Calculated properties

We ran HSEsol on FeBi₂S₄ (space group Pnma, No. 62) (at a pressure of 3 GPa) (remark: doubtful) and found that its computed energy gap is 1.4 eV. We ran PBE0 on Ga2PAs (space group P3m1) and found that its computed energy gap is 2.2 eV. Experimentally, Ga2PAs (alloy, F-43m) has a band gap of 2.0 eV (300 K). When ordered Ga₀.₇₅Al₀.₂₅N (space group Pm, No. 6) (biaxially strained by -1% in the (001) plane) is calculated with HSE06@PBE, the computed energy gap is 3.8 eV. Measurements on Ga0.75Al0.25N (alloy, amorphous) find an optical gap of 4.1 eV (film, from transmission cutoff near 300 nm, UV-visible transmission). When Pb₃ZnSSe₃ (space group R3m, No. 160) is calculated with DFT (LDA), the computed energy gap is 0.8 eV. We ran MS2 on cubic perovskite rubidium magnesium fluoride and found that its computed energy gap is 7.9 eV. We ran DFT-PBEsol on K2PdF4 (space group I4/mmm) (on the lattice of K2PtF4) and found that its computed energy gap is 0.0 eV. We ran HSE06@PBE on KYS₂ (space group R3̄m, No. 166) and found that its computed energy gap is 3.5 eV. When KYS2 (R-3m) is measured, the band gap is 4.01 eV (doped, band edge in photoluminescence excitation). We ran DFT-HSE06 on HfZr₂TiO₈ (space group C222, No. 21) (ε_biax = +3% in the (001) plane, all other strains zero) and found that its computed energy gap is 4.4 eV. When wurtzite germanium carbide (space group P6₃mc, No. 186) is calculated with revPBE, the computed energy gap is 2.4 eV. When Mg₂SnZnO₄ (space group I4mm, No. 107) (at a pressure of 6 GPa) is calculated with DFT-PBE, the computed energy gap is 1.8 eV. When Hf4S5TeSe2 (space group Cm) is calculated with optB88-vdW, the computed energy gap is 0.2 eV. When In5GaP6 (space group Pm) is calculated with HSE06@PBE, the computed energy gap is 1.5 eV. We ran MS2 on LaCuNCl (space group R3m, No. 160) (at a pressure of 1.5 GPa) and found that its computed energy gap is 2.2 eV. When WVS₂Se₂ (space group P6̄m2, No. 187) is calculated with RPBE, the computed energy gap is 0.0 eV. We ran DFT-PBE on Ba₂HgB₂O₆ (space group R3̄m, No. 166) (at a pressure of 5 GPa) and found that its computed energy gap is 1.9 eV. We ran HSE06@PBE on ordered Sn₀.₅Si₀.₅O₂ (space group Pc, No. 7) (under uniaxial strain of +2% in the [010] direction) and found that its computed energy gap is 4.9 eV. When ordered Hf₀.₅Ti₀.₅O₂ (space group P2/c, No. 13) is calculated with DFT-PBEsol, the computed energy gap is 2.8 eV. Experiment gives Hf0.5Ti0.5O2 (orthorhombic, Pbcn) an optical gap of 3.42 eV (film, annealed, indirect allowed transition, XPS Hf:Ti 0.38:0.62, optical absorption). We ran AM05 on Ba2ZrTiO6 (space group P4mm) (+3% biaxial strain in the (001) plane) and found that its computed energy gap is 2.2 eV. Experimentally, unstrained Ba2ZrTiO6 (alloy, Pm-3m) has a band gap of 3.3 eV (diffuse reflectance). We ran DFT-HSE06 on In₃GaAsSb₃ (space group Pmm2, No. 25) (strained +5.4% in shear between [100] and [010]) (remark: doubtful: the step to a band edge, which was taken from another method's bands, may not hold here) and found that its computed energy gap is 0.0 eV. When tetragonal CsReO4 (space group I41/amd) is calculated with DFT-HSE06, the computed energy gap is 5.5 eV. When ordered NiGe₀.₅Si₀.₅ (space group P2₁, No. 4) (biaxially strained by -2% in the (001) plane) is calculated with DFT-PBEsol, the computed energy gap is 0.0 eV. When zinc-blende ZnSe (space group F-43m) is calculated with GW (G0W0@PBE), the computed energy gap is 2.4 eV. Measurements on it find a band gap of 2.58 eV (298 K). When NbWO4 (space group I-4m2) (+2.25% uniaxial strain along [100], other dimensions held) is calculated with DFT-PBE, the computed energy gap is 0.0 eV. We ran HSE06@PBE on NaLiB₂F₈ (space group Amm2, No. 38) (biaxially strained by -1% in the (010) plane) and found that its computed energy gap is 10.6 eV. When HfSnO₄ (space group R3̄m, No. 166) is calculated with DFT (LDA), the computed energy gap is 2.3 eV. When Pb₂ScNbO₆ (lead scandium niobate) (space group Amm2, No. 38) is calculated with DFT-HSE06, the computed energy gap is 3.7 eV. As measured, Pb2ScNbO6 (alloy, Pm-3m) has a band gap of 3.2 eV (optical absorption edge). When a two-dimensional crystal of GeBi₂Te₄ (isotropic in-plane strain of +3%) is calculated with HSE06@PBE, the computed energy gap is 0.4 eV. When SnF₄ (tin(IV) fluoride) (space group I4/mmm, No. 139) (biaxially strained by +0.8% in the (001) plane) is calculated with SCAN, the computed energy gap is 4.0 eV. When TaBGe₂ (space group P3m1, No. 156) is calculated with rSCAN, the computed energy gap is 0.0 eV. We ran r2SCAN+rVV10 on TiPtSe2Te2 (space group P-3m1) and found that its computed energy gap is 0.0 eV. When In2Al2Sb3As (space group R3m) is calculated with HSEsol, the computed energy gap is 0.2 eV. When CdMgTe2 (space group P3m1) is calculated with HSE06@PBE, the computed energy gap is 1.9 eV.